Simulation summary

MACE-MPA-0 (machine-learned potential) gives Ti$_{4}$IrAu$_{3}$ in P4/mmm, no. 123 an elastic tensor component C$_{11}$ of 138.8 GPa, an elastic tensor component C$_{12}$ of 169.2 GPa, an elastic tensor component C$_{13}$ of 119.7 GPa, an elastic tensor component C$_{33}$ of 159.4 GPa and an elastic tensor component C$_{44}$ of 54.01 GPa.
GGA-PBE gives ordered Rb$_{0.5}$Li$_{1.5}$O in P$\bar{3}$m1, no. 164 (remark: doubtful: the cell is unstable against strain in DFT) an elastic tensor component C$_{11}$ of 14.16 GPa, an elastic tensor component C$_{12}$ of 15.60 GPa, an elastic tensor component C$_{13}$ of 6.07 GPa, an elastic tensor component C$_{33}$ of 11.15 GPa and an elastic tensor component C$_{44}$ of 2.25 GPa.
SevenNet-0 (machine-learned potential) predicts that K3NaW2O6 in P-3 has an elastic tensor component C$_{11}$ of 62.07 GPa, an elastic tensor component C$_{12}$ of 30.34 GPa, an elastic tensor component C$_{13}$ of 14.39 GPa, an elastic tensor component C$_{33}$ of 28.21 GPa and an elastic tensor component C$_{44}$ of -10.73 GPa.
r2SCAN meta-GGA gives cubic barium titanate (pressure: 4 GPa) (remark: doubtful) an elastic tensor component C$_{11}$ of 346.4 GPa. As measured, BaTiO3 (cubic, Pm-3m) at ambient pressure has a C11 of 214 GPa.
SevenNet-0 (machine-learned potential) gives WCoSi4 in P4/mmm an elastic tensor component C$_{11}$ of 165.9 GPa, an elastic tensor component C$_{12}$ of 171.3 GPa, an elastic tensor component C$_{13}$ of 181.5 GPa, an elastic tensor component C$_{33}$ of 366.9 GPa and an elastic tensor component C$_{44}$ of 93.65 GPa.
MACE-MPA-0 (machine-learned potential) predicts that Ni$_{3}$Cu$_{3}$In$_{2}$ in R$\bar{3}$m, no. 166 has an elastic tensor component C$_{11}$ of 208.2 GPa, an elastic tensor component C$_{12}$ of 103.1 GPa, an elastic tensor component C$_{13}$ of 79.04 GPa, an elastic tensor component C$_{33}$ of 236.4 GPa and an elastic tensor component C$_{44}$ of 24.82 GPa.
rigid-ion Morse (force field) predicts that fluorite titanium dioxide in Fm$\bar{3}$m, no. 225 has an elastic tensor component C$_{11}$ of 708.7 GPa, an elastic tensor component C$_{12}$ of -12.44 GPa and an elastic tensor component C$_{44}$ of -31.43 GPa.
MACE-MPA-0 (machine-learned potential) predicts that LiLaAu$_{4}$Ge$_{4}$ in P4mm, no. 99 has an elastic tensor component C$_{11}$ of 95.69 GPa, an elastic tensor component C$_{12}$ of 47.14 GPa, an elastic tensor component C$_{13}$ of 63.44 GPa, an elastic tensor component C$_{33}$ of 92.20 GPa and an elastic tensor component C$_{44}$ of -36.01 GPa.
MACE-MPA-0 (machine-learned potential) predicts that TiNbSe$_{4}$ in P$\bar{4}$m2, no. 115 has an elastic tensor component C$_{11}$ of 93.08 GPa, an elastic tensor component C$_{12}$ of 76.48 GPa, an elastic tensor component C$_{13}$ of 49.22 GPa, an elastic tensor component C$_{33}$ of 74.93 GPa and an elastic tensor component C$_{44}$ of -36.02 GPa.
SevenNet-0 (machine-learned potential) gives CuZnSn$_{2}$O$_{6}$ in R3, no. 146 an elastic tensor component C$_{11}$ of 224.5 GPa, an elastic tensor component C$_{12}$ of 150.8 GPa, an elastic tensor component C$_{13}$ of 99.58 GPa, an elastic tensor component C$_{33}$ of 180.0 GPa and an elastic tensor component C$_{44}$ of -19.68 GPa.
GGA-PBEsol predicts that TiSi$_{2}$ (titanium disilicide) in Fm$\bar{3}$m, no. 225 (remark: doubtful: the cell is unstable against strain in DFT) has an elastic tensor component C$_{11}$ of 2.43 GPa, an elastic tensor component C$_{12}$ of 146.5 GPa and an elastic tensor component C$_{44}$ of -56.16 GPa.
PBE+D3(BJ) gives PbSiCl$_{6}$ in P312, no. 149 an elastic tensor component C$_{11}$ of 23.97 GPa, an elastic tensor component C$_{12}$ of 20.24 GPa, an elastic tensor component C$_{13}$ of 0.72 GPa, an elastic tensor component C$_{33}$ of 15.76 GPa and an elastic tensor component C$_{44}$ of 0.31 GPa.
PET-OMat-S (machine-learned potential) predicts that CuAl$_{2}$ (copper dialuminide) in I4/mmm, no. 139 has an elastic tensor component C$_{11}$ of 143.1 GPa, an elastic tensor component C$_{12}$ of 97.68 GPa, an elastic tensor component C$_{13}$ of 60.56 GPa, an elastic tensor component C$_{33}$ of 171.4 GPa and an elastic tensor component C$_{44}$ of -6.08 GPa.
MACE-MPA-0 (machine-learned potential) gives ScTiO$_{3}$ in R$\bar{3}$c, no. 167 an elastic tensor component C$_{11}$ of -62.85 GPa, an elastic tensor component C$_{12}$ of 600.0 GPa, an elastic tensor component C$_{13}$ of 118.8 GPa, an elastic tensor component C$_{33}$ of 112.5 GPa and an elastic tensor component C$_{44}$ of 49.70 GPa.
PET-MAD-S 1.6 (machine-learned potential) gives AgTe in F$\bar{4}$3m, no. 216 an elastic tensor component C$_{11}$ of 48.51 GPa, an elastic tensor component C$_{12}$ of 50.85 GPa and an elastic tensor component C$_{44}$ of -0.15 GPa.
PET-OMAD-S (machine-learned potential) predicts that Sn$_{2}$MgIn in Fm$\bar{3}$m, no. 225 has an elastic tensor component C$_{11}$ of 33.42 GPa, an elastic tensor component C$_{12}$ of 52.67 GPa and an elastic tensor component C$_{44}$ of 11.08 GPa.
PET-OMAD-S (machine-learned potential) gives Zn$_{2}$PI in P$\bar{6}$m2, no. 187 an elastic tensor component C$_{11}$ of 51.05 GPa, an elastic tensor component C$_{12}$ of 100.1 GPa, an elastic tensor component C$_{13}$ of 31.22 GPa, an elastic tensor component C$_{33}$ of 123.7 GPa and an elastic tensor component C$_{44}$ of -3.27 GPa.
AM05 predicts that cuprite (cuprous oxide) has an elastic tensor component C$_{11}$ of 124.6 GPa, an elastic tensor component C$_{12}$ of 120.0 GPa and an elastic tensor component C$_{44}$ of -6.93 GPa. In the lab, it shows a C11 of 121 GPa (cuprite, simple cubic, quoted earlier experiment), a C12 of 105 GPa and a C44 of 12.1 GPa (pulse-echo).
MACE-MPA-0 (machine-learned potential) gives Cs$_{2}$LaTa$_{2}$O$_{8}$ in P4/mmm, no. 123 an elastic tensor component C$_{11}$ of 167.6 GPa, an elastic tensor component C$_{12}$ of 2.68 GPa, an elastic tensor component C$_{13}$ of 28.99 GPa, an elastic tensor component C$_{33}$ of 69.87 GPa and an elastic tensor component C$_{44}$ of -9.53 GPa.
SevenNet-0 (machine-learned potential) predicts that Ba$_{2}$CuS$_{3}$ in P$\bar{6}$, no. 174 has an elastic tensor component C$_{11}$ of 29.86 GPa, an elastic tensor component C$_{12}$ of 36.97 GPa, an elastic tensor component C$_{13}$ of 8.46 GPa, an elastic tensor component C$_{33}$ of 37.81 GPa and an elastic tensor component C$_{44}$ of 4.34 GPa.
SevenNet-l3i5 (machine-learned potential) predicts that CdGeTi$_{2}$O$_{6}$ in R3, no. 146 has an elastic tensor component C$_{11}$ of 178.6 GPa, an elastic tensor component C$_{12}$ of 93.64 GPa, an elastic tensor component C$_{13}$ of 46.38 GPa, an elastic tensor component C$_{33}$ of 75.70 GPa and an elastic tensor component C$_{44}$ of -3.46 GPa.
PET-MAD-S 1.6 (machine-learned potential) gives Na$_{2}$TiF$_{6}$ (sodium hexafluorotitanate) in P$\bar{3}$m1, no. 164 (remark: doubtful: the cell is unstable against strain in DFT) an elastic tensor component C$_{11}$ of 78.64 GPa, an elastic tensor component C$_{12}$ of 24.41 GPa, an elastic tensor component C$_{13}$ of 20.12 GPa, an elastic tensor component C$_{33}$ of 60.74 GPa and an elastic tensor component C$_{44}$ of -7.73 GPa.
MACE-MPA-0 (machine-learned potential) gives MgCuO2 in P-6m2, No. 187 an elastic tensor component C$_{11}$ of 143.2 GPa, an elastic tensor component C$_{12}$ of 153.4 GPa, an elastic tensor component C$_{13}$ of 105.0 GPa, an elastic tensor component C$_{33}$ of 260.5 GPa and an elastic tensor component C$_{44}$ of 68.76 GPa.
rigid-ion Morse (force field) predicts that BaAl$_{2}$ZrO$_{6}$ in P4/mmm, no. 123 has an elastic tensor component C$_{11}$ of 229.9 GPa, an elastic tensor component C$_{12}$ of 232.1 GPa, an elastic tensor component C$_{13}$ of 137.8 GPa, an elastic tensor component C$_{33}$ of 315.4 GPa and an elastic tensor component C$_{44}$ of 106.5 GPa.